| formula | symmetry | case | method | result | experiment |
|---|---|---|---|---|---|
| F12 K4 Pd1 Pt1 | R-3m, No. 166 | - | PBE0@PBE | computed band gap E_g 4.53 eV | - |
| RuO2 | P42/mnm | +0.5% uniaxial strain along [001] | optB88-vdW | cell volume per atom 10.7 Å3/atom | unstrained RuO2 (P42/mnm): volume 10.45 Å³/atom (diffraction) |